{"compound": "KSc3O5", "space_group": "P-6m2", "method": "r²SCAN", "volume [Å^3/atom]": 13.1}
{"compound": "MgAl2TiO6", "space_group": "R3", "method": "r²SCAN+U", "volume [Å^3/atom]": 9.3}
{"compound": "Cs2PdGeO4", "space_group": "P42/m", "method": "r²SCAN", "volume [Å^3/atom]": 24.2}
{"compound": "LiZr2TaC2O2", "space_group": "R-3m", "method": "PBEsol", "volume [Å^3/atom]": 11.2}
{"compound": "WMo6Be6B8", "space_group": "P63/m", "method": "r²SCAN", "volume [Å^3/atom]": 9.2}
{"compound": "Ta3WSiB4", "space_group": "Pmmn", "method": "r²SCAN", "volume [Å^3/atom]": 11.1}
{"compound": "AgScBr4", "space_group": "Cmmm", "method": "HSEsol", "volume [Å^3/atom]": 28.7}
{"compound": "Nb4VBi2", "space_group": "I4/mmm", "method": "r²SCAN", "volume [Å^3/atom]": 21.7}
{"compound": "Sc6Ti20WC26", "space_group": "R-3m", "method": "r²SCAN", "volume [Å^3/atom]": 10.8}
{"compound": "BaPbAlSbO6", "space_group": "F-43m", "method": "r²SCAN", "volume [Å^3/atom]": 12.3}
{"compound": "Co5Ga3As2", "space_group": "R-3m", "system": "no spin", "method": "r²SCAN+rVV10", "volume [Å^3/atom]": 11.8}
{"compound": "ferroelectric lithium metaniobate", "method": "r²SCAN", "volume [Å^3/atom]": 10.6, "experiment": "volume = 10.62 Å³/atom (300 K, diffraction)"}